{"formula": "WMoTe4", "case": "sheet", "xc": "DFT-PBEsol", "directionally averaged hole effective mass (harmonic mean) [mₑ]": 0.548}
{"formula": "V4AlTe8", "sg": "F-43m", "xc": "SevenNet-0 (machine-learned potential)", "bulk modulus B [GPa]": 18}
{"formula": "Ca2TiZrO6", "sg": "P4/mmm", "xc": "DFT-PBEsol", "average volume per atom [Å3/atom]": 13}
{"formula": "L12 Pd3Pt", "sg": "Pm-3m", "xc": "rev-vdW-DF2", "average DOS within approximately ±0.2 eV of the Fermi level [states/eV per atom]": 1.877, "Hill shear modulus [GPa]": 50.95, "VRH-averaged elastic modulus E [GPa]": 141.3, "C11 [GPa]": 244.8, "C12 [GPa]": 188.4, "C44 [GPa]": 75.63}
{"formula": "NaI (sodium iodide)", "sg": "Fm-3m", "xc": "PET-OMat-S (machine-learned potential)", "average volume per atom [Å3/atom]": 35, "experiment": "volume 33.90 Å³/atom (diffraction)"}
{"formula": "HgZnAsI", "sg": "P3m1", "xc": "PBEsol+D3(BJ)", "remark": "without LO-TO splitting", "highest-frequency Γ mode without LO–TO splitting [cm^-1]": 257}
{"formula": "rocksalt zirconium nitride", "sg": "Fm-3m", "xc": "RPBE", "average DOS within approximately ±0.2 eV of the Fermi level [states/eV per atom]": 0.343, "average Fermi velocity [10⁵ m/s]": 9.959}
{"formula": "ordered Ga0.75Al0.25N", "sg": "P3m1", "xc": "PBEsol+D3", "calculated direct band gap [eV]": 2.233, "experiment": "Ga0.75Al0.25N (alloy, P63mc): band gap 3.95 eV (film, 106 nm, 300 K, spectroscopic ellipsometry)"}
{"formula": "Ta3WC2N2", "sg": "Cm", "case": "-2.4% biaxial strain in the (100) plane", "xc": "DFT-PBE", "average DOS within approximately ±0.2 eV of the Fermi level [states/eV per atom]": 0.364, "total energy per atom referenced to zero strain [meV/atom]": 32.45, "average in-plane normal stress (+ tensile, − compressive) [GPa]": -20.44}
{"formula": "ordered InSe0.75S0.25", "sg": "P3m1", "xc": "PBE+D3(BJ)", "average volume per atom [Å3/atom]": 29}
{"formula": "Ni2Si (dinickel silicide)", "sg": "Pnma", "xc": "DFT-PBEsol", "formation enthalpy [eV/atom]": -0.6, "experiment": "formation enthalpy -141 kJ/mol, or -0.486 eV/atom (thermochemical value of Oelsen and Samson-Himmelstjerna)"}
{"formula": "Ti2Ni3Si", "sg": "P63/mmc", "xc": "DFT-PBE", "total magnetic moment per atom [μB/atom]": 0.0}
{"formula": "L12 LaSn3", "sg": "Pm-3m", "xc": "TPSS", "remark": "doubtful", "average Fermi velocity [10⁵ m/s]": 6.212}
{"formula": "InAuS3", "sg": "Cc", "case": "+1.5% biaxial strain in the (001) plane", "xc": "DFT (LDA)", "calculated band gap [eV]": 1.2}
{"formula": "PtSn4", "sg": "Ccce", "case": "+1.5% uniaxial strain along [001]", "xc": "DFT-PBEsol", "calculated band gap [eV]": 0.0, "experiment": "unstrained PtSn4 (orthorhombic PtSn4 type, Ccce): band gap 0 eV (metallic, no gap)"}
{"formula": "Ga3AlAs2P2", "sg": "Cm", "xc": "DFT-HSE06", "calculated band gap [eV]": 2.1}
{"formula": "Cd2SeTe", "sg": "R3m", "xc": "HSEsol", "calculated band gap [eV]": 0.9}
{"formula": "MgZnAsCl", "case": "two-dimensional structure, +1% biaxial strain in its plane", "xc": "PBE+U", "remark": "doubtful", "ionisation energy [eV]": 4.9}
{"formula": "Pd2CoNi", "sg": "P-6m2", "xc": "SevenNet-0 (machine-learned potential)", "formation enthalpy [eV/atom]": 0.1}
{"formula": "Mo3C2", "sg": "P6_3/mmc", "xc": "DFT-r2SCAN", "density ρ [g/cm3]": 8.500, "mean nearest-neighbor separation [Å]": 2.103, "unit-cell edge length a [Å]": 3.095, "lattice parameter c [Å]": 14.69, "mean radius of the first coordination shell around the molybdenum site [Å]": 2.149, "experiment": "a = 3.01 Å (η, hexagonal)"}
{"formula": "Cd7S3Se2Te2", "sg": "Imm2", "xc": "SevenNet-l3i5 (machine-learned potential)", "bulk modulus B [GPa]": 44}
{"formula": "PdAu2Sn2Sb", "sg": "P-4m2", "xc": "PET-MAD-S 1.6 (machine-learned potential)", "formation enthalpy [eV/atom]": 0.0}
{"formula": "Cd2SnMgSe4", "sg": "Pmm2", "xc": "DFT-PBEsol", "calculated band gap [eV]": 0.8}
{"formula": "NdFeS3", "sg": "Pm-3m", "xc": "DFT-PBEsol", "formation enthalpy [eV/atom]": -1.0}
{"formula": "ordered Sn0.2Si0.8C", "sg": "P3m1", "xc": "PET-MAD-S 1.6 (machine-learned potential)", "average volume per atom [Å3/atom]": 11}
{"formula": "CaSn3O4", "case": "two-dimensional structure", "xc": "DFT-r2SCAN", "remark": "doubtful", "ionisation energy [eV]": 5.4}
{"formula": "CuPt-ordered GaP0.5As0.5", "sg": "R3m", "xc": "DFT-PBE", "Hill shear modulus [GPa]": 45.68, "VRH-averaged elastic modulus E [GPa]": 112.0, "C11 [GPa]": 136.4, "C12 [GPa]": 38.10, "C13 [GPa]": 29.93}
{"formula": "pyrite iridium oxide", "xc": "DFT (LDA)", "remark": "doubtful: it includes the strain energy of another functional's geometry", "formation enthalpy [eV/atom]": -1.1, "experiment": "IrO2 (P42/mnm): formation enthalpy -58 kcal/mol (298 K)"}
{"formula": "TaMoSe4", "sg": "P-6m2", "case": "-1.2% biaxial strain in the (0001) plane", "xc": "rev-vdW-DF2", "average volume per atom [Å3/atom]": 21}
{"formula": "zincblende gallium antimonide", "case": "+1.5% biaxial strain in the (110) plane, other dimensions held", "xc": "DFT-PBE", "remark": "without LO-TO splitting", "highest-frequency Γ mode without LO–TO splitting [cm^-1]": 203, "experiment": "GaSb (F-43m): highest zone-centre phonon 226 cm⁻¹ (by Raman scattering, on a bulk sample)"}
{"formula": "PbGe7", "sg": "P3m1", "xc": "PET-OMAD-S (machine-learned potential)", "bulk modulus B [GPa]": 55}
{"formula": "ordered HgS0.2Te0.8", "sg": "R3m", "xc": "MACE-MPA-0 (machine-learned potential)", "formation enthalpy [eV/atom]": -0.2}